Calculated properties

Ca$_7$Cd$_4$Sb$_4$Te$_5$ (P$\bar{3}$m1, trigonal)
functional: G0W0 with spin-orbit coupling
theoretical E$_{gap}$: 1.18 eV

La$_8$Ni$_3$CoO$_{16}$ (C2/m, monoclinic)
functional: r2SCAN+U
theoretical E$_{gap}$: 2.30 eV

Ag8Cd3MnSn4Te12S4 (Pm)
functional: hybrid DFT (HSE06)
theoretical E$_{gap}$: 0.70 eV

SrNb$_2$O$_6$ (Pbcn, orthorhombic)
functional: HSEsol
theoretical E$_{gap}$: 5.41 eV
experimental value: SrNb2O6 (P21/c): band gap = 4.18 eV (powder, UV-vis diffuse reflectance absorption edge)

CuP2O6 (P2/c)
functional: hybrid DFT (HSE06)
theoretical E$_{gap}$: 4.44 eV

SrLa2TeO7 (Cmcm)
functional: hybrid DFT (HSE06)
theoretical E$_{gap}$: 3.02 eV

SrCrN$_2$ (P2$_1$/c, monoclinic)
functional: hybrid DFT (HSE06)
theoretical E$_{gap}$: 1.21 eV

CuNbF$_8$ (P2$_1$, monoclinic)
functional: r2SCAN+rVV10
theoretical E$_{gap}$: 1.97 eV

BaEr$_2$Se$_4$ (Pnma, orthorhombic)
functional: hybrid DFT (HSE06)
remark: 4f levels left out
theoretical E$_{gap}$: 2.10 eV

AgZn$_3$AlTeS$_4$ (P1, triclinic)
functional: DFT (r2SCAN)
theoretical E$_{gap}$: 2.32 eV

SeO$_2$ (Pmc2$_1$, orthorhombic)
functional: hybrid DFT (HSE06)
theoretical E$_{gap}$: 5.15 eV

α-Dy$_2$S$_3$
functional: DD-r2SCANH
remark: 4f levels left out
theoretical E$_{gap}$: 1.76 eV
experimental value: band gap = 1.77 eV (orthorhombic)